Simulation summary

HSE gives Al3 Si2 Sr3 Zn1 in No. 189 a computed bandgap energy of 0.00 eV.
GGA-PBEsol gives Pb2 S1 Te1 in No. 166 a computed bandgap energy of 0.40 eV.
GW (G0W0 from HSE06) predicts that Ge1 Mg2 O6 Sn1 in No. 146 has a computed bandgap energy of 6.19 eV.
LDA predicts that β-Ga2O3 in No. 12 (+2% uniaxial strain along [010], other dimensions held) has a computed bandgap energy of 2.11 eV. As measured, unstrained Ga2O3 (beta, monoclinic, C2/m) has a band gap of 4.6 eV (powder, 300 K, diffuse reflectance).
HSE gives RhCoP in P4/nmm a computed bandgap energy of 0.00 eV.
r²SCAN+D3(BJ) predicts that Se2O in C2 (remark: doubtful: it relaxed to a cell whose proportions differ from the given one's by over 8%) has a computed bandgap energy of 1.34 eV.
HISS+SOC predicts that Ba2ReH7 in Cm has a computed bandgap energy of 2.64 eV.
HSEsol predicts that Ag1 Au1 Ni2 Si4 Sr2 in No. 21 has a computed bandgap energy of 0.00 eV.
B3LYP gives SrMg2As2 in P-3m1 (+1.5% uniaxial strain along [0001]) a computed bandgap energy of 2.57 eV.
SOGGA gives O6 Pd1 Pt2 Sr1 in No. 65 (+4.5% biaxial strain in the (100) plane) a computed bandgap energy of 0.00 eV.
r²SCAN predicts that LaCuOS in Cmme has a computed bandgap energy of 1.59 eV. Measurements on LaCuOS (1111) find a band gap of 3.1 eV (p-type).
HSE06+D3(BJ) gives Br4 S4 Ti1 Zr1 in No. 5 a computed bandgap energy of 2.04 eV.
LDA predicts that MgSiPAs in I212121 has a computed bandgap energy of 1.16 eV.
HSE03 predicts that Se6 Sn1 Ta1 Ti1 in No. 156 has a computed bandgap energy of 0.00 eV.
WC predicts that Pb1 Rh2 Sn3 in No. 42 (at 6 GPa) has a computed bandgap energy of 0.00 eV.
AM05 predicts that N2 Sr1 Ti1 in No. 129 has a computed bandgap energy of 0.68 eV. In the lab, N2 Sr1 Ti1 (P4/nmm) shows a band gap of 1.63 eV (polycrystal, optical absorption edge).